Formula  Space group  System  Functional  Remark  Result  experiment
Mo4SeTe7  P3m1, No. 156  -1% uniaxial strain along [1-100]  rev-vdW-DF2  -  mean transverse strain 0.210 %  -
trigonal Se  P3221, No. 154  -  DFT-LDA  -  energy relative to the P3121 structure 0.00 meV/atom  -
CuAlCl4  P-42c  -  DFT (PBE)  -  lowest optical phonon at the zone centre (negative if imaginary) 49.63 cm⁻¹  -
NiCu2Ag  F-43m, No. 216  -  DFT (PBE)  -  theoretical band gap 0.00 eV  -
BiFe2AlO6  R3  -  DFT (PBE)  -  net moment 0.00 μB/atom  -
HfSSe  P3m1, No. 156  -  r2SCAN+rVV10  -  volume 23.7 Å³/atom  -
Mo4WAs4P  Cm, No. 8  +1.6% biaxial strain in the (001) plane  DFT (PBEsol)  -  volume 15.8 Å³/atom  -
VSe2  -  2D sheet, +0.5% uniaxial strain along a shortest lattice vector  optB88-vdW  not the ground state; doubtful  density of states within about 0.2 eV of the Fermi level 0.656 states/eV per atom; spin polarisation near the Fermi level -14.32 %; largest spin moment on one atom 0.394 μB  -
CsCl-type CsI  Pm-3m  -  DFT (PBE)  -  theoretical smallest direct gap 3.886 eV  band gap = 6.4 eV (host lattice of activated phosphor)
NbO2  C2/m  -  AM05  -  density of states within about 0.4 eV of the Fermi level 0.308 states/eV per atom  -
Ta3TiSi8  C222  +2.4% uniaxial strain along [010]  LAK  -  volume 14.7 Å³/atom  -
L10 NiCo  -  -  MEAM (force field)  -  shear modulus (Hill average) 96.84 GPa; Young's modulus (Hill average) 251.3 GPa; elastic constant C11 342.4 GPa; elastic constant C12 108.8 GPa; elastic constant C13 168.2 GPa; elastic constant C33 288.8 GPa  NiCo (fcc, Fm-3m): shear modulus = 69.6 GPa, Young's modulus = 183.4 GPa (tensile test)
Nb2Se2STe  -  2D sheet, +1% uniaxial strain in its plane, at right angles to a shortest lattice vector  MACE-MPA-0 (machine-learned potential)  -  energy relative to the unstrained cell 0.758 meV/atom; uniaxial stress, positive in tension 0.691 N/m  -
MgSr2B2O6  C2/m, No. 12  +0.75% biaxial strain in the (010) plane  DFT (PBE)  -  mean electron mass 0.47 m_e  -
L21 SnMgNi2  -  -  DFT (PBE)  -  energy of formation -0.16 eV/atom  -
GeSiO4  Cmmm, No. 65  -1.5% biaxial strain in the (001) plane  GW (G₀W₀@PBE)  -  theoretical band gap 5.82 eV  -
Na2Nb2O3Te3  R3m  -  MACE-MPA-0 (machine-learned potential)  -  energy of formation -1.32 eV/atom  -
Sn3Se4Te2  P-3m1, No. 164  -  DFT-LDA  -  density of states within about 0.2 eV of the Fermi level 0.295 states/eV per atom  -
PtRh  R-3m, No. 166  -  PET-OMAD-S (machine-learned potential)  -  volume 14.2 Å³/atom  -
zinc-blende CdTe  F-43m, No. 216  -  DFT (PBE)  -  volume 36.4 Å³/atom  volume = 34.01 Å³/atom (diffraction)
Ga3InP4  P3m1, No. 156  -  DFT (PBE)  -  theoretical band gap 0.72 eV  -
Co4WAl  F-43m, No. 216  -  DFT (PBEsol)  -  density of states within about 0.2 eV of the Fermi level 1.303 states/eV per atom; spin polarisation near the Fermi level -12.75 %; largest spin moment on one atom 0.340 μB  -
Rh2Sr  Fd-3m, No. 227  -  DFT (r2SCAN)  -  density of states within about 0.2 eV of the Fermi level 1.035 states/eV per atom  -
HfSiC2  R3m, No. 160  -  DFT (PBEsol)  doubtful  hole mass (harmonic mean over directions) 1.204 m_e  -
Ca2AsVO6  Cmc21, No. 36  -  PBE+U  -  volume 13.6 Å³/atom  -
ScSbSeTe2  P21/m, No. 11  -4.5% biaxial strain in the (001) plane  DFT (PBEsol)  doubtful  mean electron mass 0.62 m_e  -
Al2GaIn2P5  Cm, No. 8  -  MACE-MPA-0 (machine-learned potential)  -  energy of formation -0.41 eV/atom  -
tetragonal perovskite TiPbO3  -  +2% biaxial strain in the (001) plane, other dimensions held  DFT-LDA  -  energy relative to the unstrained cell 11.03 meV/atom; mean in-plane stress, positive in tension 6.995 GPa  -
ZrSnGe2Si2N8  Pm, No. 6  -1.5% biaxial strain in the (010) plane  DFT (PBE)  -  volume 13.1 Å³/atom  -
Ga2In3P2As3  R3m, No. 160  -  DFT (PBE)  -  lattice constant a 4.185 Å; lattice constant c 51.46 Å; density 4.917 g/cm³; mean distance to the nearest neighbour 2.518 Å  -
HfSiO4  F-43m, No. 216  +1% biaxial strain in the (111) plane  DFT (PBE)  -  volume 23.5 Å³/atom  unstrained HfSiO4 (I41/amd): volume = 10.73 Å³/atom (diffraction)
delta′-NbN  -  -  rSCAN  doubtful: it includes the strain energy of another functional's geometry  energy relative to the I41md structure 165.8 meV/atom  -